DFT results

## rutile GeO2 (P42/mnm)
GW (G₀W₀@PBE) results
calculated band gap: 3.6 eV
experiment: band gap = 4.6 eV (rutile)

## InGaAlSb₃ (Imm2, #44), biaxially strained by -2% in the (100) plane
PET-OMat-S (machine-learned potential) results
energy relative to the unstrained cell: 6.999 meV/atom
mean in-plane stress, positive in tension: -1.768 GPa

## ordered Ba₀.₅Sr₀.₅Hf₀.₅Ti₀.₅O₃ (Pmmm, #47), (100) biaxial strain, ε_∥ = +2%, ε_⊥ = 0
HSE03 results
calculated smallest direct gap: 3.678 eV

## ScGaO3 (P63/mmc), -2.4% biaxial strain in the (11-20) plane
LAK results
calculated band gap: 4.0 eV

## NiPS₃ (C2/m, #12), (001) biaxial strain, ε_∥ = +1%, ε_⊥ = 0
SCAN results
largest spin moment on one atom: 1.386 μB
experiment: unstrained NiPS3 (monoclinic layered honeycomb, C2/m): ordered moment = 1.05 μB (for Ni, quoted from earlier experiment)

## Au₂Zn (Fd-3m, #227), in the Au₂Pb lattice
DFT (PBEsol) results
density of states within about 0.2 eV of the Fermi level: 0.313 states/eV per atom

## AsSbSe3, sheet
rev-vdW-DF2 results
remark: doubtful
electron affinity: 4.8 eV

## RuCoZr2Si8 (P2/m), at 2.5 GPa
DFT (PBE) results
calculated band gap: 0.0 eV

## HfMoCN (P3m1, #156), biaxially strained by -3% in the (0001) plane
DFT (PBEsol) results
strain normal to the (0001) plane: 1.071 %

## ordered W₀.₇₅Mo₀.₂₅O₃ (R-3, #148)
DFT (PBE) results
lattice constant a: 10.83 Å
lattice constant c: 6.634 Å
density: 6.201 g/cm³
mean distance to the nearest neighbour: 1.913 Å

## Cd3HgS4 (P3m1)
DFT (r2SCAN) results
lattice constant a: 4.177 Å
lattice constant c: 13.58 Å
density: 5.390 g/cm³
mean distance to the nearest neighbour: 2.551 Å

## LaSc₂LuO₆ (R32, #155)
hybrid DFT (HSE06) results
calculated smallest direct gap: 5.396 eV

## Sr2SnTiO6 (I4/m)
DFT (PBE) results
volume: 13 Å³/atom

## In3Te4 (Fd-3m)
MACE-MPA-0 (machine-learned potential) results
energy of formation: -0.3 eV/atom

## GaAlNAs (P3m1, #156), biaxially strained by -0.8% in the (0001) plane
PET-MAD-S 1.6 (machine-learned potential) results
energy relative to the unstrained cell: 1.222 meV/atom
mean in-plane stress, positive in tension: -1.532 GPa

## TaNbC (P3m1, #156), biaxially strained by -1.5% in the (11-20) plane
DFT (PBEsol) results
lattice constant a: 3.074 Å
lattice constant c: 4.860 Å
density: 11.79 g/cm³
mean distance to the nearest neighbour: 2.150 Å
shortest distance from Ta to its first shell of neighbours: 2.147 Å
longest distance from Ta to its first shell of neighbours: 2.174 Å